Computed values

Cr2Se2Te, sheet, two layers, turned 180°, Te over Se; LDA+U; calculated Eg: 0.0 eV
calcite-type AlBO3 (R-3c); GW (G0W0 from PBE); calculated Eg: 8.5 eV
BiSbSTe₂, 2D sheet, two layers, turned 180°, Te over Te; r2SCAN+rVV10; calculated Eg: 0.8 eV
MoSeTe, sheet, two layers, parallel, Se over a hollow; HSE06 hybrid DFT; calculated Eg: 1.1 eV
tetragonal FePt₂Ni (P4/mmm); RPBE; calculated Eg: 0.0 eV
WSeTe, 2D sheet, two layers, turned 180°, Te over a hollow; optB88-vdW; calculated Eg: 0.8 eV
tetragonal Y₂TaNbO₈ (P-4m2), 2 + 2 superlattice; DFT (PBE); calculated Eg: 1.9 eV
NbNI, 2D sheet, two layers, parallel, I over I; PBE+D3(BJ); calculated Eg: 0.0 eV
smithsonite (ZnCO₃) (R-3c); PBE+D3(BJ); calculated Eg: 3.7 eV
orthorhombic ordered Hf₀.₅Ti₀.₅O₂ (Pmma), 2 + 2 superlattice; B3LYP; calculated Eg: 3.8 eV [experiment: Hf0.5Ti0.5O2 (orthorhombic, Pbcn): optical gap = 3.42 eV (film, annealed, indirect allowed transition, XPS Hf:Ti 0.38:0.62, optical absorption)]
Ta2NbCN2 (Amm2); DFT-LDA; calculated Eg: 0.0 eV
tetragonal NiPtFe₂ (P4/mmm), 1 + 1 superlattice; MS2; calculated Eg: 0.0 eV
ordered In₀.₅Ga₀.₅Se, 2D sheet, two layers, turned 180°, Se over Se; PBE+D3(BJ); calculated Eg: 1.2 eV
orthorhombic CsSnI₂Br (Pmmm); HSE06@PBE; calculated Eg: 1.9 eV [experiment: CsSnI2Br (phase not stated): optical gap = 1.37 eV (Tauc plot)]
tetragonal NaAgCl₂ (P4/mmm), 1 + 1 superlattice; DFT (PBEsol); calculated Eg: 1.2 eV
Ti₂Te₂P, 2D sheet, two layers, parallel, Te over Te; r2SCAN+D3(BJ); calculated Eg: 0.0 eV
monoclinic Ni₂AgCuSn₄ (P2/m); r2SCAN+rVV10; calculated Eg: 0.0 eV
rhombohedral InAlO₃ (R3c); GW (G0W0 from PBE); calculated Eg: 3.8 eV
orthorhombic Pb₂BiTaO₆ (Amm2); HSEsol; calculated Eg: 2.3 eV
cubic LaGaO₃; GW (G0W0 from PBE); calculated Eg: 4.6 eV [experiment: LaGaO3 (Pnma): band gap = 4.4 eV]
trigonal NbMoCr₂Al₂C₂ (P3m1), 1 + 1 superlattice; DFT (PBE); calculated Eg: 0.0 eV
hexagonal BaAgBi (P6₃/mmc); HSE06 hybrid DFT; calculated Eg: 0.0 eV
trigonal Ga₂AlAs₃ (P3m1); DFT (PBE); calculated Eg: 0.7 eV
Hf4H7O (P-43m); AM05; calculated Eg: 0.0 eV
Cs2CdPbF6 (R-3m), 2 + 2 superlattice; DFT (PBEsol); calculated Eg: 3.2 eV
cubic Sc (Fm-3m); LAK; calculated Eg: 0.0 eV [experiment: Sc (P63/mmc): band gap = 0 eV (a metal, no gap)]
hexagonal YAuGe (P6₃mc); DFT (PBEsol); calculated Eg: 0.0 eV [experiment: band gap = 0 eV (a metal, no gap)]
Fe2Co2NiPd (P3m1), 1 + 1 superlattice; PW91; calculated Eg: 0.0 eV
Li2BrCl (R-3m), 4 + 4 superlattice; HSEsol; calculated Eg: 6.0 eV
HfSeTe, 2D sheet, two layers, parallel, Te over Se; DFT-LDA; calculated Eg: 0.0 eV
alpha-FeSO₄; HSE06 hybrid DFT; calculated Eg: 3.9 eV
ZnCdTe2 (P3m1), 4 + 4 superlattice; DFT (PBE); calculated Eg: 0.6 eV